Simulation summary

tetragonal CdSiN2(110) in I-42d, #122 (10.1 Å film) was studied in HISS+SOC (remark: doubtful: it includes the strain energy of another functional's geometry), where its surface energy γ equals 2.04 J m-2.
The (110) surface of NbIr8 in I4/mmm (11.6 Å film) was studied in TM (remark: doubtful: it includes the strain energy of another functional's geometry), where its surface energy γ equals 3.42 J m-2.
Phosphorus on the nitrogen site (PN) (next to 3 Sc and 3 Ti) in triclinic Sc2Ti2N3 in P-1, #2 (1 in 15) was studied in r2SCAN+D3(BJ)-ATM, where its DOS within ~0.4 eV of EF equals 0.396 states/eV per atom.
Within RPA@PBEsol, cubic HfFe4Ni in F-43m, #216 (remark: doubtful: it includes the strain energy of another functional's geometry) is found to have a formation energy per atom of -0.08 eV atom⁻¹.
Within PET-MAD-S 1.6 (machine-learned potential), sulfur on the selenium site (SSe) (site 1 of 2) in a sheet of ReSeTe (1 in 12) is found to have a ΔE_sub of -0.40 eV.
A (001) slab of Cu3Sn (about 10 Å thick, with Ti for the outermost Sn) was studied in PBEsol, where its mean NN distance equals 2.521 Å, its distance between the outermost atomic planes equals 7.582 Å and its minimum distance d_min from a substitution site to any atom in the rest of the slab equals 2.548 Å.
Within LDA, a sheet of Ga6Te3SeS2 in Cm (2 layers) (remark: doubtful) is found to have an ionisation energy of 5.29 eV.
Within r2SCAN+D3(BJ), selenium on the oxygen site (SeO) (site 1 of 4) in monoclinic gallium niobate in C2/m, #12 (1 in 24) is found to have a calculated maximum gap around the Fermi energy of 2.293 eV and a calculated ε(lowest unoccupied) − ε(highest occupied) of 2.293 eV.
Boron on the nitrogen site (BN) in monoclinic TaMoN in Cm, #8 (1 in 12) was studied in PBEsol, where its DOS within ~0.4 eV of EF equals 0.589 states/eV per atom.
Within PBEsol, orthorhombic SbTaO4 in Cmc21, #36 is found to have a volume per atom of 13.7 Å3/atom. Experimentally, SbTaO4 (Pnna) has a volume of 13.37 Å³/atom (diffraction).
Antimony on the aluminum site (SbAl) (next to 3 C) in rhombohedral Al8C3N4 in R-3m, #166 (1 in 24) was studied in LDA (remark: doubtful: it includes the strain energy of another functional's geometry), where its ΔE_sub equals 4.30 eV.
Within PBEsol, cubic V4Co4Si3Ge in P-43m, #215 (remark: doubtful) is found to have an εs of 42.9.
Within r2SCAN, rock-salt tin telluride in Fm-3m, #225 is found to have a bulk elastic modulus of 44 GPa. Experimentally, it has a bulk modulus of 43.5 GPa (cubic, 300 K).
monoclinic Co2Cu4Al in Cm, #8 was studied in HSE06, where its calculated Eg equals 0.00 eV.
Within WC, boron on the carbon site (BC) in tetragonal KC in I41/acd, #142 (1 in 16) (remark: doubtful: it includes the strain energy of another functional's geometry) is found to have a ΔE_sub of 2.08 eV.
rhombohedral Mg2Cd2S3Te in R3m, #160 was studied in HSE06, where its volume per atom equals 26.6 Å3/atom.